DFT results

## Pt₃PdTi₄Ge₄ (P4̄3m)
LDA results
calculated largest eigenvalue gap in the neighborhood of the Fermi level: 0.845 eV
calculated energy gap between occupied and unoccupied states: 0.845 eV

## rocksalt MgS
PET-OMAD-S (machine-learned potential) results
cell volume per atom: 17.4 Å3/atom
observed: volume = 17.61 Å³/atom (diffraction)

## Ba2TiSnO6 (P4/mmm)
GGA-PBE results
unit-cell parameter a: 5.792 angstrom
length of lattice vector c: 4.115 angstrom
mass per unit volume: 6.462 g cm⁻³
avg. NN distance r_NN: 2.194 angstrom
average nearest-neighbor distance around Ba (CN = 12): 2.901 angstrom

## VHf₃O₈ (Cm)
GGA-PBE results
cell volume per atom: 14.0 Å3/atom

## Cu2InAlO4 (C2/m)
SevenNet-0 (machine-learned potential) results
cell volume per atom: 12.3 Å3/atom

## Ga₂SeS (P3m1)
PBE+D3(BJ) results
unit-cell parameter a: 3.682 angstrom
length of lattice vector c: 15.59 angstrom
mass per unit volume: 4.545 g cm⁻³
avg. NN distance r_NN: 2.409 angstrom
average spacing between adjacent layers: 7.796 angstrom

## Ti₂HfN₃(001) surface (Immm), 4.6 Å thin film
GGA-PBEsol results
electronic DOS in a window of about ±0.2 eV centered on the Fermi energy: 0.499 states/eV per atom

## PbNCSCl (P2₁/m)
LDA results
heat of formation: -0.43 eV atom⁻¹

## Hf2TiSe6 (P-3m1), Sc substituting for Ti, 1 in 4
PBE+D3(BJ) results
unit-cell parameter a: 3.668 angstrom
length of lattice vector c: 17.93 angstrom
mean dopant–neighbour distance over the 6 closest atoms: 2.664 angstrom
atomic volume change ΔΩ/Ω_0: 0.889 %

## Ga5Sb2P2As (Pm)
GGA-PBEsol results
cell volume per atom: 23.8 Å3/atom

## AgLi₂Cl₃(010) surface (Immm), 10.5 Å thin film
HSE results
electron affinity: 2.20 eV

## ReMoS₄ (C2/m)
PBE+D3(BJ) results
heat of formation: -0.71 eV atom⁻¹